First-principles data

AgAl3 [Pmmn], (100) surface, 7.3 Å film
functional: r²SCAN
electron work function: 4.09 eV

PdBaP (110) [I4₁md], 12.4 Å film
functional: SCAN+rVV10
electron work function: 3.12 eV

Bi₂CuO₄ (bismuth cuprate) [I4/mmm], (100) slab, 5.9 Å film
functional: PBEsol
electron work function: 4.70 eV
observed: Bi2CuO4 (P4/ncc): work function 5.79 eV (film, UPS secondary-electron cutoff)

Al₄CoRhRu₂ (112̄0) [R3m], 8.3 Å film
functional: HSE06
electron work function: 4.73 eV